Calculated properties

Task: estimate the r2SCAN meta-GGA result for ZnInHfN3 (space group Pm) (remark: the magnetic order is undecided).
Answer: maximum local magnetic moment 0.12 μB, μ0M 0.00 T and abs(P(EF)) 28 %

Q: What does HSE06 hybrid DFT give for monoclinic Cu2CrO5 (space group No. 15)?
A: The maximum local magnetic moment is 0.73 μB, the μ0M is 0.00 T and the min(E_non-FM) − EFM is -18 meV per magnetic atom.

Task: estimate the r²SCAN+U result for NbV2O6 (space group Pca21) (remark: the magnetic order is undecided).
Answer: maximum local magnetic moment 1.50 μB and min(E_non-FM) − EFM 0.0 meV per magnetic atom

Q: What does r²SCAN+U give for Mo3O5 (space group P21/c)?
A: The maximum local magnetic moment is 1.65 μB, the μ0M is 0.00 T, the abs(P(EF)) is 0.00 % and the min(E_non-FM) − EFM is -214 meV per magnetic atom.

Task: estimate the r2SCAN meta-GGA result for tetragonal Mn6Cu3Ga (space group No. 99).
Answer: maximum local magnetic moment 3.74 μB, μ0M 0.01 T, abs(P(EF)) 8 % and min(E_non-FM) − EFM -250 meV per magnetic atom

Task: estimate the r²SCAN+U result for orthorhombic NiGaMoO4 (space group No. 74).
Answer: maximum local magnetic moment 1.70 μB, μ0M 0.00 T and min(E_non-FM) − EFM -97 meV per magnetic atom

Task: estimate the r2SCAN meta-GGA result for hexagonal NaCrTe2 (space group No. 194).
Answer: maximum local magnetic moment 3.22 μB, μ0M 0.00 T and min(E_non-FM) − EFM -2 meV per magnetic atom
As measured, NaCrTe2 (P-3m1) has a saturation moment per atom of 0.65 μB (single crystal, in a saturating field, 2 K, SQUID magnetometry).

Task: estimate the r2SCAN meta-GGA result for Ba2CrRuO6 (space group P-3m1).
Answer: maximum local magnetic moment 2.16 μB, μ0M 0.00 T and min(E_non-FM) − EFM -301 meV per magnetic atom

Q: What does r2SCAN meta-GGA give for monoclinic Mn3AlAs3 (space group No. 8) (remark: the magnetic order is undecided)?
A: The maximum local magnetic moment is 4.17 μB, the μ0M is 0.39 T and the min(E_non-FM) − EFM is -305 meV per magnetic atom.

Q: What does r²SCAN+U give for PrCoO3 (space group Cmcm) (remark: 4f moments left out)?
A: The maximum local magnetic moment is 2.78 μB, the μ0M is 0.00 T and the min(E_non-FM) − EFM is -36 meV per magnetic atom.

Task: estimate the r2SCAN meta-GGA result for LiMnSi (space group P4/nmm) (remark: the magnetic order is undecided).
Answer: maximum local magnetic moment 2.51 μB, μ0M 0.00 T, abs(P(EF)) 0.00 % and min(E_non-FM) − EFM -3 meV per magnetic atom

Task: estimate the HSE06 hybrid DFT result for TiTcO4 (space group I41md).
Answer: maximum local magnetic moment 1.68 μB, μ0M 0.00 T and min(E_non-FM) − EFM -73 meV per magnetic atom

Task: estimate the OFR2 result for cubic Cr4CH3 (space group No. 221).
Answer: maximum local magnetic moment 2.09 μB, μ0M 0.03 T and abs(P(EF)) 56 %

Q: What does r2SCAN meta-GGA give for hexagonal Sr3GaO2 (space group No. 187) (remark: the magnetic order is undecided)?
A: The maximum local magnetic moment is 0.12 μB, the μ0M is 0.03 T and the abs(P(EF)) is 65 %.

Task: estimate the DFT (PBEsol) result for orthorhombic Li2Co2Rh2Ga5 (space group No. 63) (remark: the magnetic order is undecided).
Answer: maximum local magnetic moment 1.30 μB, μ0M 0.21 T, abs(P(EF)) 22 % and min(E_non-FM) − EFM 1 meV per magnetic atom

Q: What does r2SCAN meta-GGA give for monoclinic BaBiCuF7 (space group No. 14) (remark: the magnetic order is undecided)?
A: The maximum local magnetic moment is 0.76 μB, the μ0M is 0.00 T and the min(E_non-FM) − EFM is -1 meV per magnetic atom.